Within r2SCAN, Na3Y(BO3)2 in No. 14 is found to have a heat of formation of -2.67 eV/atom.
MoSn5Se2 in No. 164 was studied in r²SCAN+rVV10, where its heat of formation equals -0.19 eV/atom.
Within rev-vdW-DF2, MgGa2Bi2Se in No. 194 is found to have a heat of formation of -0.25 eV/atom.
Ba2Bi in No. 139 was studied in PBEsol, where its heat of formation equals -0.83 eV/atom.
Within r2SCAN, Tl2Sn in No. 63 is found to have a heat of formation of 0.09 eV/atom.
Within r2SCAN, CuReO3F2 in P21/m is found to have a heat of formation of -1.76 eV/atom.
GaGeSbO6 in No. 102 was studied in HSE06, where its heat of formation equals -1.66 eV/atom.
tetragonal germanium disulfide in No. 122 was studied in r²SCAN+rVV10, where its heat of formation equals -0.40 eV/atom. Measurements on GeS2 (P21/c) find a formation enthalpy of -125 kJ/mol (at 298 K, by fluorine bomb calorimetry).
Within r2SCAN, Li2CdPd2O4 in No. 12 is found to have a heat of formation of -1.18 eV/atom.
Within r2SCAN, CsHfF5 in No. 35 is found to have a heat of formation of -3.83 eV/atom.
Within r2SCAN, Li5B2H2 in No. 187 is found to have a heat of formation of -0.23 eV/atom.
Within r2SCAN, CsCl-type cobalt aluminide is found to have a heat of formation of -0.54 eV/atom. Measurements on it find a formation enthalpy of -110 kJ/mol (thermochemical measurement).